DFT results

Sc2GaAl2Sb5 in Imm2, no. 44
functional: DFT-HSE06
theoretical minimum direct band gap: 1.298 eV

BaNi2V2O8 in R-3
functional: PBE+U
net magnetic moment μ: 0.00 μB/atom

TiNi in P4/nmm, no. 129, +1% biaxial strain parallel to (001)
functional: DFT-PBEsol
(001) out-of-plane strain: -0.929 %

CaCo2ZrO6 in R32
functional: DFT-PBEsol
calculated density: 5.963 g/cm³
⟨d_NN⟩: 1.935 Å
a-axis lattice constant: 5.272 Å
c lattice constant: 11.98 Å
Zr-site bond length averaged over the 3 nearest neighbours: 2.056 Å

CrN in I4/mmm, no. 139
functional: PET-OMat-S (machine-learned potential)
V/N: 8.8 Å³ per atom
observed: CrN (Fm-3m): volume 8.92 Å³/atom (diffraction)

o-HfO2 in Pca21, no. 29, uniaxial strain ε = +2% along [100]
functional: DFT-r2SCAN
theoretical minimum direct band gap: 5.093 eV
observed: unstrained HfO2 (phase not stated): smallest direct gap 5.9 eV

CdF2, ultrathin sheet, ε_biax = +3% in plane
functional: DFT-PBE
theoretical band gap: 3.76 eV

ScInO3 in R32, no. 155, +1% biaxial strain parallel to (0001)
functional: SevenNet-0 (machine-learned potential)
V/N: 12.8 Å³ per atom

HfTiSi4 in Amm2, no. 38
functional: DFT-PBEsol
electronic density of states near the Fermi level (within about 0.2 eV): 0.230 states/eV per atom

Ag5FeO4 in Aea2, no. 41
functional: PBE+U
E_f: -0.55 eV/atom

SrFe2ZrO6 in P4/mmm, no. 123, external pressure of 12 GPa
functional: AM05
net magnetic moment μ: 0.36 μB/atom

Ga5AlN4P2 in Cm, no. 8, under biaxial strain of +2% in the (001) plane, other dimensions fixed
functional: DFT-PBE
strain energy per atom: 9.656 meV per atom
average in-plane stress (tensile positive): 5.297 GPa

body-centered cubic Ta
functional: MACE-MPA-0 (machine-learned potential)
Hill-averaged shear modulus G_H: 34.28 GPa
VRH Young's modulus: 97.35 GPa
elastic modulus C11: 240.6 GPa
elastic modulus C12: 184.0 GPa
elastic modulus C44: 38.96 GPa
observed: shear modulus 70 GPa, Young's modulus 189 GPa (bcc), C11 260.2 GPa (bcc, 298 K), C12 160.9 GPa (bcc, 298 K), C44 82.5 GPa (single crystal, 293 K, adiabatic)

SnSi4Ge5 in Cm, no. 8, uniaxial strain ε = +3% along [001]
functional: DFT (LDA)
strain energy per atom: 9.432 meV per atom
uniaxial stress σ (positive in tension): 4.592 GPa

GaAl2Sb2As in Imm2, no. 44, +1.5% biaxial strain parallel to (001)
functional: DFT-r2SCAN
longest Ga bond length in the first coordination shell: 2.665 Å
(001) out-of-plane strain: -1.409 %

CdHg3Zn2O6 in P3m1, no. 156, external pressure of 12 GPa
functional: DFT-r2SCAN
a-axis lattice constant: 3.232 Å
c lattice constant: 18.23 Å
calculated density: 9.469 g/cm³
⟨d_NN⟩: 2.004 Å
shortest Hg–X distance (X in the first shell): 2.096 Å
longest Hg bond length in the first coordination shell: 2.238 Å

PdPt3 in R-3m, no. 166
functional: WC
remark: doubtful: it includes the strain energy of another functional's geometry
E_f: -0.02 eV/atom

BaCaNb2O6 in Fm-3m, no. 225
functional: vdW-DF-cx
K_0: 188 GPa

CrI3, ultrathin sheet
functional: SCAN
E_vac − E_VBM: 5.98 eV

GeScSbTe4 in I-4m2, no. 119, uniaxial strain ε = -0.75% along [001]
functional: DFT-PBE
⟨ε_⊥⟩: 0.067 %

K4ZnBiAs in R3m, no. 160
functional: PET-OMAD-S (machine-learned potential)
V/N: 39.5 Å³ per atom

ScCuZn in Cmcm, no. 63
functional: PET-OMat-S (machine-learned potential)
E_f: -0.31 eV/atom

AgCu7O4 in C2/m, +4.5% biaxial strain in the (001) plane
functional: DFT-r2SCAN
m_h* (harmonic average over directions): 0.787 m_e

MgCd2HgSe4 in Pmm2, no. 25, uniaxial strain ε = -1.5% along [010]
functional: HSE06@PBE
theoretical band gap: 1.24 eV

Sc3YIn2Ga3P9 in P31m
functional: MACE-MPA-0 (machine-learned potential)
K_0: 90 GPa

Sn4S3SeTe4 in P3m1, +5.4% shear strain between [11-20] and [1-100]
functional: revPBE+D3(BJ)
remark: doubtful: the average over energy may be far from the value at the Fermi level itself, and can even change the other way
electronic density of states near the Fermi level (within about 0.4 eV): 0.399 states/eV per atom

B1 RbF
functional: RPBE
theoretical band gap: 5.43 eV
observed: band gap 10.5 eV (rocksalt, 80 K, direct, Γ15(3/2)-Γ1 interband threshold, optical absorption)

La2TaAsO8 in Cm, no. 8, -2% biaxial strain parallel to (001)
functional: CHGNet 0.3.0 (machine-learned potential)
strain energy per atom: 4.270 meV per atom
average in-plane stress (tensile positive): -2.440 GPa

TiTaC2 in R3m, no. 160
functional: DFT-PBE
V/N: 13.7 Å³ per atom

PtPdMn2 in P4mm, no. 99
functional: DFT-r2SCAN
remark: not the ground state
net magnetic moment μ: 1.97 μB/atom

VPtSe4 in C2/m, no. 12, -2.4% biaxial strain parallel to (100)
functional: optB88-vdW
net magnetic moment μ: 0.19 μB/atom

WHfO4 in P-421m, no. 113
functional: DFT-PBE
electronic density of states near the Fermi level (within about 0.4 eV): 0.373 states/eV per atom